tetragonal BiO$_4$Sb (space group I4$_1$/a, #88) | PBEsol | static dielectric constant 34.8 [experiment: BiO4Sb (C2/c): static permittivity = 19.3 (powder, microwave dielectric measurement)]
beta-O$_7$Si$_2$Y$_2$ (space group C2/m, #12) | PBEsol | static dielectric constant 9.2